Simulation summary

When CaC2-type KO2 is calculated with PBE, the average volume per atom is 17.7 Å^3/atom. Experimentally, it has a volume of 18.16 Å³/atom (diffraction). We ran r2SCAN+D4 on Bi4Si3O12 (#220) and found that its second-order elastic constant C33 is 152 GPa, its second-order elastic constant C44 is 54.7 GPa and its second-order elastic constant C66 is 54.7 GPa. When Pd2TiIn (Fm-3m) is calculated with PBE0, the net spin moment is 0.32 μB/atom. We ran PBEsol on Cu2Sc (#139) and found that its formation energy is -0.25 eV per atom. When FeDyO3 (#62) is calculated with HSEsol, the unit-cell parameter a is 5.544 Å, the b-axis lattice constant is 7.531 Å and the unit-cell edge length c is 5.222 Å. Measurements on it find a = 5.304, b = 5.598, c = 7.624 Å (orthorhombic perovskite, powder, 300 K, Pbnm setting, x-ray diffraction, on the paper's own axes). When Tl3PS4 (#62) is calculated with MS2, the formation energy is -0.42 eV per atom. When K3Cr2P3S12 (P21/c) is calculated with rVV10 (remark: it relaxed far from the starting structure), the unit-cell parameter a is 9.684 Å, the b-axis lattice constant is 11.862 Å, the unit-cell edge length c is 19.428 Å and the unit-cell angle β is 113.54 deg. We ran r²SCAN on Fe4O5 (#63) and found that its net spin moment is 0.49 μB/atom. We ran PBE0 on zinc-blende AgI and found that its calculated band gap is 3.17 eV. In the lab, it shows a band gap of 2.8 eV (zincblende). When BIBO (BiB3O6) (r2SCAN-optimized structure) is calculated with HSE06 (remark: on the structure from r²SCAN), the high-frequency dielectric constant is 3.20. Measurements on BiB3O6 (C2) find an electronic permittivity of 2.9 (monoclinic, single crystal, along b, 300 K, polarized IR reflectivity). When A15 V3Si (#223) is calculated with vdW-DF-cx, the unit-cell parameter a is 4.658 Å. In the lab, V3Si (Pm-3n) shows a = 4.724 Å (A15 cubic, 300 K, powder XRD). When cubic Laves phase Co2Zr is calculated with optB86b-vdW, the formation energy is -0.35 eV per atom. Experiment gives it a formation enthalpy of -0.371 eV/atom (298 K, direct synthesis calorimetry). We ran PBEsol on ZnErCsSe3 (#63) and found that its average volume per atom is 28.7 Å^3/atom. In experiments on it, the volume is 29.45 Å³/atom (153 K, diffraction). When chalcopyrite AgInSe2 (I-42d) is calculated with HSE06, the formation energy is -0.56 eV per atom. In the lab, it shows a formation enthalpy of -241.8 kJ/mol. When tolbachite (CuCl2) is calculated with LAK (remark: in its own antiferromagnetic order), the net spin moment is 0.00 μB/atom. When antifluorite Na2S is calculated with r2SCAN+D3, the compression modulus is 33 GPa. As measured, it has a bulk modulus of 49.4 GPa (antifluorite, isothermal, literature value used as model input).